Compound & Symmetry & Case & Theory & Volume [Å³ per atom] & experiment \\
\hline
GeNi$_{2}$Sc$_{2}$ & Immm & - & DFT (r2SCAN) & 16 & - \\
I$_{4}$La$_{2}$Te & C2/c & spin-unpolarized & r²SCAN+D4 & 38 & - \\
PmH3 & Fm-3m & - & DFT (r2SCAN) & 10 & - \\
FeSbO$_{4}$ (iron antimonate) & I4$_{1}$md & - & hybrid DFT (HSE06) & 11 & - \\
Ag$_{2}$InLi$_{4}$ & Cmmm & - & DFT-PBEsol & 19 & - \\
BInMn$_{3}$ & Pm$\bar{3}$m & - & DFT (r2SCAN) & 14 & - \\
Al$_{2}$CrS$_{4}$ & P4$_{2}$/mcm & - & r²SCAN+rVV10 & 22 & - \\
LiBH$_{4}$ (lithium borohydride) & Cc & - & DFT (r2SCAN) & 8 & - \\
Fe$_{9}$LaSi$_{4}$ & I4/mcm & - & DFT (r2SCAN) & 14 & - \\
Ag$_{2}$ILiS & Fmm2 & - & r²SCAN+rVV10 & 23 & - \\
Ca$_{3}$CdS$_{4}$ & Pmmm & - & r²SCAN+rVV10 & 22 & - \\
P-gold(I) bromide & - & - & DFT (r2SCAN) & 29 & volume = 28.02 Å³/atom (diffraction) \\
SrF (strontium monofluoride) & Pm$\bar{3}$m & spin-unpolarized & DFT-PBE & 23 & - \\
AcGa$_{2}$Si$_{2}$ & I4/mmm & - & DFT (r2SCAN) & 21 & - \\
Ag$_{4}$Fe$_{3}$O$_{7}$ & R$\bar{3}$ & - & r²SCAN+U & 13 & - \\
Na2Bi2Al3F17 & C2/m & - & r²SCAN+rVV10 & 12 & - \\
Sr3Ir2O9 & Cm & - & r²SCAN+rVV10 & 13 & - \\
PtSeSn & R3 & - & DFT-PBE & 21 & - \\
CrVO4-type gallium phosphate & - & - & r²SCAN0 & 10 & GaPO4 (P3121): volume = 12.60 Å³/atom (173 K, diffraction) \\
BaLu$_{2}$O$_{5}$Zn & I4/mcm & - & DFT (r2SCAN) & 13 & - \\
Li$_{2}$SiF$_{6}$ (lithium hexafluorosilicate) & R3 & - & hybrid DFT (HSE06) & 10 & - \\
ArAs$_{2}$ & P$\bar{3}$m1 & - & r²SCAN+D4 & 31 & - \\
BaFe$_{2}$Se$_{4}$ & Cccm & - & DFT (r2SCAN) & 28 & - \\
K3AlBi2 & Ibam & - & r²SCAN+rVV10 & 39 & - \\
BiK$_{2}$Mg$_{2}$Sb & P4mm & - & DFT-PBE & 34 & - \\
PaPtSn & P$\bar{6}$2m & - & DFT (r2SCAN) & 22 & - \\
CeF6NaTl2 & #225 & - & r²SCAN+U & 18 & - \\
GdPtHg & P-62m & - & DFT (r2SCAN) & 22 & - \\
Cl$_{6}$Cs$_{2}$NaPb & Fm$\bar{3}$m & - & r²SCAN+rVV10 & 31 & - \\
Cu$_{2}$Nb$_{7}$Ti$_{5}$ & P4mm & - & DFT (r2SCAN) & 17 & - \\
AsCuSr & P6$_{3}$/mmc & - & hybrid DFT (HSE06) & 23 & - \\
CsAlVF6 & Imma & - & r²SCAN+U & 15 & - \\